Simulation summary

r²SCAN+rVV10 gives a 2D slab of Ta$_{2}$CSb$_{2}$ in R$\bar{3}$m, rhombohedral (1 monolayer) (remark: doubtful) a WF of 4.5 eV. Experiment gives bulk ScVO4 (I41/amd) an optical gap of 3.49 eV (77 K, lowest band of the luminescence excitation spectrum). DFT (PBEsol) predicts that the scheelite ScVO$_{4}$ (001) surface (d$_{slab}$ = 13.2 Å) has a theoretical bandgap energy of 2.4 eV. r2SCAN meta-GGA gives the tetragonal CsAgCl$_{2}$ (100) surface (d$_{slab}$ = 12.4 Å) an ionization potential of 5.4 eV. TASK predicts that a sheet of MoSSe in Pmmn (4 layers) has an ionization potential of 5.2 eV. HLE17 gives a substitutional Co impurity at the Cu site (Co$_{Cu}$) in delafossite YCuO$_{2}$ in R$\bar{3}$m, rhombohedral (1-in-7 replacement) a net spin magnetisation per cell of 1.997 μB and a largest on-site spin moment of 1.973 μB. DFT-LDA predicts that LaAu$_{6}$ in C2/c, monoclinic has a density of states N(E) averaged over approximately E$_{F}$ ± 0.4 eV of 0.375 states/eV per atom. rev-vdW-DF2 gives a substitutional Sc impurity at the Ca site (Sc$_{Ca}$) (6-fold site) in Ca$_{3}$Cu$_{2}$ in P4/mbm, tetragonal (1-in-18 replacement) (remark: doubtful: it includes the strain energy of another functional's geometry) a substitution energy E$_{sub}$ of 0.3 eV. vdW-DF2 predicts that Hg3Zn3S4Se2 in Cm has a theoretical HOMO-LUMO energy gap ΔE$_{HL}$ of 0.149 eV. MACE-MPA-0 (machine-learned potential) predicts that the Ta$_{4}$AlSi (100) surface in I422, tetragonal (d$_{slab}$ = 9.3 Å) has a surface energy of 2.5 J/m^2. In experiments on K2O (Fm-3m), the volume is 22.22 Å³/atom (diffraction). SevenNet-0+D3(BJ) (machine-learned potential) predicts that K2O in P42/mnm has a volume of 26 A^3/atom. TASK gives CsLiGeF$_{6}$ in C2, monoclinic a theoretical bandgap energy of 9.1 eV. r2SCAN meta-GGA predicts that the (110) surface of Ta3Nb4 in I4/mmm (11.6 Å film) (remark: doubtful) has a density of states N(E) averaged over approximately E$_{F}$ ± 0.2 eV of 1.400 states/eV per atom.